calcium selenogallate (CaGa₂Se₄) (I4̄, tetragonal) by PBE -> lowest Γ-point phonon frequency excluding acoustic modes (imaginary reported as negative) 67.32 cm⁻¹
ZrMo3N4 (P-3m1) by PBEsol -> density of states N(E) averaged over approximately EF ± 0.2 eV 0.379 states/eV per atom
MgO₂Zn (R3m, rhombohedral), +2.4% biaxial strain in (0001), no Poisson relaxation by r²SCAN+D3(BJ)-ATM (remark: without LO-TO splitting) -> maximum zone-center phonon frequency (no LO-TO splitting) 533 cm⁻¹
PbCaHf2O6 (P4/mmm) by PBE0@PBE -> computed direct band gap 5.391 eV
zirconium orthogermanate (ZrGeO₄) (I4̄m2, tetragonal), under 4 GPa by PET-OMat-S (machine-learned potential) -> cell volume per atom 12.5 Å3/atom [experimental value: ZrGeO4 (I41/a) at ambient pressure: volume = 10.41 Å³/atom (diffraction)]
Al₂InO₆Sc (R3, rhombohedral), ε_biax = -3% in the (0001) plane by PBEsol -> cell length a 4.957 Å, cell length c 13.58 Å, ρ 5.342 g/cc, avg. NN distance rNN 1.895 Å, shortest O–X distance (X in the first shell) 1.855 Å, maximum first-shell bond length around oxygen 2.256 Å
LiNbO3-type zinc metagermanate, +2% biaxial strain in (101̄0), no Poisson relaxation by PBE -> computed band-gap energy 0.93 eV
monoclinic sodium nickel dioxide by PBE (remark: not the ground state) -> average nearest-neighbor distance at the 6-coordinate Ni site 2.017 Å
GaIn₃N₆Sc₂ (Cm, monoclinic) by PET-MAD-S 1.6+D3(BJ) (machine-learned potential) -> isotropic shear modulus μ (Hill approximation) 111.1 GPa, Hill Young's modulus EH 282.2 GPa
rutile titanium(IV) oxide (P4₂/mnm, tetragonal), ε_biax = -1.2% in the (110) plane by HSEsol -> computed direct band gap 3.262 eV [experimental value: unstrained TiO2 (rutile, P42/mnm): smallest direct gap = 3.2 eV]
MgS₄Zn₃ (P3m1, trigonal), under uniaxial strain of -2.4% in the [0001] direction by PBEsol -> cell volume per atom 19.8 Å3/atom
tetragonal silicon(IV) sulfide by GW (G0W0@LDA) -> computed band-gap energy 4.10 eV